{"compound": "SnInSe3", "space_group": "#162", "method": "rVV10", "minimum optical phonon frequency ω_min at the Γ point (imaginary modes negative) [cm-1]": 35.27}
{"compound": "GaPt5", "space_group": "#2", "method": "GGA-PBEsol", "density of electronic states g(E) within roughly 0.4 eV on either side of the Fermi level [states/eV per atom]": 0.866, "Γ-point frequency of the computational cell's topmost phonon branch [cm-1]": 193.2}
{"compound": "MgGe5", "space_group": "#189", "method": "HSE", "ΔEf [eV/atom]": 0.3}
{"compound": "ZnIn2Se4", "space_group": "P-42m", "system": "-2% biaxial strain in the (001) plane", "method": "r²SCAN", "V/N [Å³ per atom]": 27, "measured": "unstrained ZnIn2Se4 (I-4): volume = 26.60 Å³/atom (diffraction)"}
{"compound": "CuAl2-type In2Ag", "system": "-4.5% (110) biaxial strain", "method": "HISS", "V/N [Å³ per atom]": 21, "measured": "unstrained In2Ag (I4/mcm): volume = 22.17 Å³/atom (diffraction)"}
{"compound": "Ba2OTe", "space_group": "P4/nmm", "method": "r²SCAN", "remark": "doubtful: two programs disagree under PBEsol", "ρ [g/cm³]": 5.374, "⟨dNN⟩ [Å]": 2.795}
{"compound": "Y2RuPdZn", "space_group": "Imm2", "method": "PET-OMat-S (machine-learned potential)", "ΔEf [eV/atom]": -0.6}
{"compound": "SrCa2S3", "space_group": "P-3m1", "method": "MACE-MPA-0+D3(BJ) (machine-learned potential)", "V/N [Å³ per atom]": 24}
{"compound": "ordered Ba0.5Sr0.5Cl2", "space_group": "#166", "method": "r²SCAN", "ΔEf [eV/atom]": -2.9}
{"compound": "RhRuBa2Ge2", "space_group": "#115", "method": "HSE", "density of electronic states g(E) within roughly 0.2 eV on either side of the Fermi level [states/eV per atom]": 0.470}
{"compound": "Sn2PbSi5", "space_group": "Cmm2", "system": "on the lattice of Sn2GeSi5", "method": "GGA-PBEsol", "calculated VBM–CBM gap [eV]": 0.0}
{"compound": "Ga2CS", "space_group": "P-4m2", "method": "r²SCAN", "remark": "doubtful: two programs disagree under PBEsol", "V/N [Å³ per atom]": 16}
{"compound": "AlRbCs2Cl6", "space_group": "#225", "method": "r²SCAN", "direction-averaged optical dielectric constant": 2.545, "polarization-averaged long-wavelength refractive index": 1.595, "ne − no": 0.000}
{"compound": "full-Heusler SnPd2Hf", "method": "BEEF-vdW", "ΔEf [eV/atom]": -0.7}
{"compound": "Zn2BeSeTe2", "space_group": "#186", "method": "GGA-PBEsol", "single-crystal elastic constant C13 [GPa]": 30.38, "single-crystal elastic constant C33 [GPa]": 124.3, "single-crystal elastic constant C44 [GPa]": 23.36, "Hill-averaged Poisson ratio": 0.284, "aggregate compressional wave velocity VP [km/s]": 4.191, "speed of sound (shear waves, polycrystal) [km/s]": 2.303}
{"compound": "MoN2F4", "space_group": "P-1", "system": "+1.6% uniaxial strain along [100], other dimensions held", "method": "HSE", "net spin moment [μB/atom]": 0.3}
{"compound": "ZnLiRbF6", "space_group": "#149", "system": "-0.75% uniaxial strain parallel to [0001]", "method": "LDA", "calculated VBM–CBM gap [eV]": 0.0}
{"compound": "PdSi", "space_group": "P4/nmm", "method": "AM05", "remark": "without LO-TO splitting", "highest phonon wavenumber at q = 0 (without LO–TO splitting) [cm-1]": 359}
{"compound": "SrO2 (strontium peroxide)", "space_group": "#71", "method": "HISS", "calculated VBM–CBM gap [eV]": 5.4}
{"compound": "ordered Ga0.2Al0.8Sb", "space_group": "#44", "method": "r²SCAN", "minimum optical phonon frequency ω_min at the Γ point (imaginary modes negative) [cm-1]": 53.45, "direction-averaged lattice contribution to the thermal conductivity at 300 K [W m-1 K-1]": 38.03, "average κL at 300 K (isotopically pure) [W m-1 K-1]": 38.89}
{"compound": "Al4LuY3", "space_group": "#229", "method": "GGA-PBEsol", "V/N [Å³ per atom]": 22}
{"compound": "Sn2Pb2SeSTe2", "space_group": "#10", "method": "r²SCAN", "calculated VBM–CBM gap [eV]": 0.0}
{"compound": "La2RbCsO4", "space_group": "#187", "system": "+3% biaxial (0001) strain at constant perpendicular cell length", "method": "HSE", "calculated minimum direct energy gap [eV]": 4.489}
{"compound": "beta-V2O5", "space_group": "P21/m", "method": "r2SCAN+D3(BJ)", "longest O bond length in the first coordination shell [Å]": 1.869}